At the DFT (PBE) level, RbNaH2O2 (Pm) (-2% strain applied along the [001] axis) shows an atomic volume of 17.1 Å³/atom.

At the PBE+D3 level, AlB3N4 (Imm2) (pressurized to 0.5 GPa) shows an atomic volume of 10.0 Å³/atom.

At the r2SCAN+D4 level, H2CdO2 (P3m1) shows an atomic volume of 10.3 Å³/atom. As measured, H2CdO2 (Cm) has a volume of 9.85 Å³/atom (diffraction).

At the PET-OMAD-S (machine-learned potential) level, Rb2SeBr6 (Fm-3m) shows an atomic volume of 31.9 Å³/atom.